DFT results

## Hf4PtGa (space group P4/mcc)
r²SCAN results
atomic volume: 19.7 Å³ per atom

## hafnium zirconium bismuth antimonide HfZr$_{3}$Bi$_{2}$Sb$_{2}$ (space group P3m1, trigonal)
r2SCAN+rVV10 results
atomic volume: 25.3 Å³ per atom

## CeClHI (space group P$\bar{3}$m1, trigonal)
r2SCAN+rVV10 results
atomic volume: 25.4 Å³ per atom

## gallium tin sulfide Ga$_{4}$SnS$_{7}$ (space group Pmn2$_{1}$, orthorhombic)
r²SCAN results
atomic volume: 23.8 Å³ per atom
experiment: Ga4SnS7 (Pc): volume = 22.91 Å³/atom (293 K, diffraction)

## thallium indium sulfide TlInS (space group P2$_{1}$/m, monoclinic)
r2SCAN+rVV10 results
atomic volume: 27.7 Å³ per atom

## TaRuSi (space group P-62m)
r²SCAN results
atomic volume: 14.6 Å³ per atom

## Co-Au-Ga compound Co$_{3}$Au$_{2}$Ga$_{8}$ (space group Cmmm, orthorhombic)
r²SCAN results
atomic volume: 15.5 Å³ per atom

## barium aluminum rhodium oxide Ba$_{5}$AlRh$_{2}$O$_{11}$ (space group Pnma, orthorhombic)
r²SCAN results
atomic volume: 15.7 Å³ per atom

## Cs2PtC2 (space group P-3m1)
r²SCAN results
atomic volume: 29.2 Å³ per atom
experiment: volume = 28.71 Å³/atom (diffraction)

## titanium telluride TiTe (space group P4/nmm, tetragonal)
r2SCAN+rVV10 results
atomic volume: 22.6 Å³ per atom
experiment: TiTe (P63/mmc): volume = 20.34 Å³/atom (diffraction)

## sodium platinum iodide Na$_{2}$PtI$_{6}$ (space group R$\bar{3}$, rhombohedral)
r2SCAN+rVV10 results
atomic volume: 34.8 Å³ per atom

## Cs-K-Ca-Bi compound CsKCa$_{2}$Bi$_{2}$ (space group P4mm, tetragonal)
r2SCAN+rVV10 results
atomic volume: 42.5 Å³ per atom

## rubidium sodium tin fluoride RbNa$_{2}$SnF$_{8}$ (space group P2/m, monoclinic)
r²SCAN results
atomic volume: 16.2 Å³ per atom

## Hf2SnF11 (space group Ibam)
r²SCAN results
atomic volume: 14.2 Å³ per atom

## lithium thallium neptunium chloride LiTlNpCl$_{6}$ (space group P$\bar{3}$1c, trigonal)
r2SCAN+rVV10 results
atomic volume: 29.5 Å³ per atom

## CrGeOS (space group Cm, monoclinic)
r²SCAN results
atomic volume: 17.6 Å³ per atom